DFT results

Crystal  Symmetry  Theory  Atomic volume [A^3/atom]  measured
Ga1 Ni6 Si1  P4/mmm, no. 123  DFT (r2SCAN)  10.7  -
Ca4ZnO5  I4  r²SCANh  13.0  -
In1 Na1 O2  R-3m, no. 166  DFT (r2SCAN)  12.4  -
O1-NiO2  P-3m1, no. 164  r²SCAN+U+rVV10  9.6  -
Co4 Fe1 Ni4  P-3m1, no. 164  DFT (r2SCAN)  10.8  -
Co8 Fe1  I4/mmm, no. 139  DFT (r2SCAN)  11.1  -
C1 Mn4  Pm-3m, no. 221  DFT (r2SCAN)  12.8  -
In1 Mg1 Sc1  P-62m, no. 189  DFT (r2SCAN)  22.8  -
Ga1 Ni1 Ti1  P-62m, no. 189  DFT (r2SCAN)  13.6  volume 14.08 Å³/atom (diffraction)
Zr2BS MAX phase  -  DFT (r2SCAN)  16.6  -
β-V2O5  P21/m, no. 11  r²SCAN+rVV10  11.1  V2O5 (Pmmn): volume 12.80 Å³/atom (292 K, diffraction)
C2 Dy1 Fe1  Amm2, no. 38  DFT (r2SCAN)  12.3  -
Ag3PTe4  Pmn21  r²SCAN+rVV10  29.7  -
C1 Zn1 Zr2  Cmcm, no. 63  DFT (r2SCAN)  16.4  -
Al8 Ca1 Mn4  I4/mmm, no. 139  DFT (PBEsol)  14.7  -
Nb1 Pt4 Rh4  I4/mmm, no. 139  DFT (r2SCAN)  14.7  -